DFT results

compound & space group & system & method & remark & longitudinal speed of sound in a polycrystal [km/s] & transverse speed of sound in a polycrystal [km/s] & elastic Debye temperature [K] & expt. \\
\hline
Zr4C3N & Pm-3m & - & MACE-MPA-0 (machine-learned potential) & - & 8.837 & 5.327 & 748.1 & - \\
NaSn3 & Pm-3m & - & GGA-PBEsol & - & 3.161 & 1.448 & 164.8 & - \\
InGaAlP$_{3}$ & Imm2, #44 & - & GGA-PBEsol & - & 5.921 & 3.306 & 391.9 & - \\
LiRhIn2 & Fm-3m & - & PET-MAD-S 1.6 (machine-learned potential) & - & 4.201 & 2.163 & 281.4 & - \\
B1 barium sulfide & - & - & PET-OMat-S (machine-learned potential) & - & 4.200 & 2.404 & 246.3 & - \\
cesium germanium chloride & Pm$\bar{3}$m, #221 & on the lattice of CsGeBr3 & CHGNet 0.3.0 (machine-learned potential) & - & 3.418 & 1.828 & 185.7 & - \\
lead titanate & Pm$\bar{3}$m, #221 & on the lattice of BaTiO3 & PET-MAD-S 1.6 (machine-learned potential) & - & 5.786 & 3.246 & 460.6 & unstrained PbTiO3 (P4mm): Debye temperature 337 K (polycrystal, calorimetric, specific heat) \\
Ni$_{4}$TiSiO$_{8}$ & F$\bar{4}$3m, #216 & - & MACE-MPA-0 (machine-learned potential) & - & 7.304 & 3.827 & 589.1 & - \\
potassium hexafluoronickelate(IV) & Fm$\bar{3}$m, #225 & - & CHGNet 0.3.0 (machine-learned potential) & - & 3.496 & 1.852 & 247.9 & - \\
InTe & Fm-3m & - & PET-MAD-S 1.6 (machine-learned potential) & - & 3.001 & 1.488 & 159.5 & InTe (I4/mcm): Debye temperature 169 K (single crystal, calorimetric, T^3 term of the specific heat) \\
L10 PdMn & P4/mmm & - & GGA-PBE & not the ground state & 4.777 & 2.397 & 323.4 & - \\
strontium plumbate & Pm$\bar{3}$m, #221 & - & MACE-MPA-0 (machine-learned potential) & - & 5.100 & 2.820 & 373.1 & - \\
LaBiAl$_{2}$O$_{6}$ & Fm$\bar{3}$m, #225 & - & SevenNet-l3i5 (machine-learned potential) & - & 6.667 & 3.773 & 561.8 & - \\
cubic perovskite cesium tin bromide & - & - & MACE-MPA-0 (machine-learned potential) & - & 2.794 & 1.526 & 147.3 & - \\
KNaVF6 & F-43m & - & MACE-MPA-0 (machine-learned potential) & - & 4.307 & 2.424 & 313.2 & - \\
MnFeNiAl & F$\bar{4}$3m, #216 & - & MACE-MPA-0 (machine-learned potential) & - & 6.161 & 3.367 & 490.2 & - \\
TaCd$_{3}$ & Pm$\bar{3}$m, #221 & - & PET-OMat-S (machine-learned potential) & - & 3.866 & 2.074 & 254.3 & - \\
lonsdaleite silicon & - & - & LDA & - & 8.622 & 5.087 & 618.6 & Si (Fd-3m): longitudinal speed of sound 9101 m/s, transverse speed of sound 5.5 km/s, Debye temperature 640 K \\
Sr2TiNbO6 & Fm-3m & - & MACE-MPA-0 (machine-learned potential) & - & 7.389 & 4.111 & 580.4 & - \\
Cd3HgS4 & P-43m & on the lattice of Cd3HgSe4 & PET-OMAD-S (machine-learned potential) & - & 3.418 & 1.962 & 213.0 & - \\
Co$_{2}$Li$_{11}$ & I$\bar{4}$3m, #217 & - & SevenNet-l3i5 (machine-learned potential) & not the ground state & 5.312 & 3.079 & 399.9 & - \\
VCo$_{2}$Pb & Fm$\bar{3}$m, #225 & - & PET-OMat-S (machine-learned potential) & - & 4.173 & 1.768 & 244.4 & - \\
Sr$_{2}$PbSnO$_{6}$ & Fm$\bar{3}$m, #225 & - & MACE-MPA-0 (machine-learned potential) & - & 5.204 & 2.409 & 328.7 & - \\
cubic MoC & Fm-3m & at 3 GPa & PET-OMAD-S (machine-learned potential) & - & 7.508 & 3.649 & 565.2 & MoC (phase not stated) at ambient pressure: Debye temperature 620 K \\
L12 VRh$_{3}$ & - & - & MACE-MPA-0 (machine-learned potential) & - & 6.528 & 3.704 & 509.6 & - \\
RhSb3 & Im-3 & - & GGA-PBE & - & 4.574 & 2.626 & 294.3 & - \\
B2 CaHg & - & - & PET-OMAD-S (machine-learned potential) & - & 2.968 & 1.687 & 189.1 & - \\
rock-salt YS & Fm-3m & - & MACE-MPA-0 (machine-learned potential) & - & 5.702 & 3.184 & 380.9 & longitudinal speed of sound 5794 m/s (NaCl type, polycrystal), transverse speed of sound 3.181 km/s (single crystal, isotropic average of ultrasonic single-crystal elastic constants), Debye temperature 370 K (from elastic constants, calculated from measured sound velocities, sound velocity) \\
Hg$_{4}$SeS$_{3}$ & P$\bar{4}$3m, #215 & - & GGA-PBEsol & doubtful & 3.144 & 1.331 & 150.7 & - \\
MgCu2-type BaPt$_{2}$ & - & - & PET-MAD-S 1.6 (machine-learned potential) & - & 3.454 & 1.703 & 205.4 & - \\
MoO3 & Pm-3m & - & GGA-PBE & - & 9.122 & 5.093 & 701.7 & MoO3 (Pnma): Debye temperature 340 K (calorimetric, specific heat) \\
BaSrHfGeO$_{6}$ & F$\bar{4}$3m, #216 & - & MACE-MPA-0 (machine-learned potential) & - & 6.329 & 3.686 & 516.9 & - \\